Calculations on LaZnAuAg (space group No. 160) with r²SCAN yield a formation energy of -0.44 eV per atom.
With r²SCAN, we obtain for HfNi (space group No. 129) a formation energy of -0.25 eV per atom. When HfNi (Cmcm) is measured, the formation enthalpy is -96.6 kJ/mol, or -0.5006 eV/atom (298 K, direct synthesis calorimetry).
With r²SCAN, we obtain for W₂NiPt (space group No. 47) a formation energy of -0.04 eV per atom.
Calculations on Sc₃AsS₂ (space group No. 71) with MS-PBEl yield a formation energy of -1.74 eV per atom.
With HSE06, we obtain for Zr₆AgP₂ (space group No. 189) (remark: doubtful: it includes the strain energy of another functional's geometry) a formation energy of -0.69 eV per atom.
Calculations on Sc₂N (space group No. 164) with r²SCAN yield a formation energy of -1.41 eV per atom.
With PBEsol, we obtain for Zn₃Si (space group No. 25) a formation energy of 0.19 eV per atom.
Calculations on BP (space group Fm-3m) with PBEsol yield a formation energy of 0.54 eV per atom. Measurements on BP (phase not stated) find a formation enthalpy of -27.6 kcal/mol (298 K, crystalline, fluorine bomb calorimetry).
With mBEEF, we obtain for ScYIr₄ (space group No. 216) a formation energy of -0.85 eV per atom.
With PBEsol+D3(BJ), we obtain for AlPSe₃ (space group No. 12) (remark: doubtful: it includes the strain energy of another functional's geometry) a formation energy of -0.28 eV per atom.
Calculations on Cd4STe3 (space group Amm2) with HSE06 yield a formation energy of -0.61 eV per atom.
Calculations on Hf3TiC4 (space group Pm-3m) with LAK yield a formation energy of -1.00 eV per atom.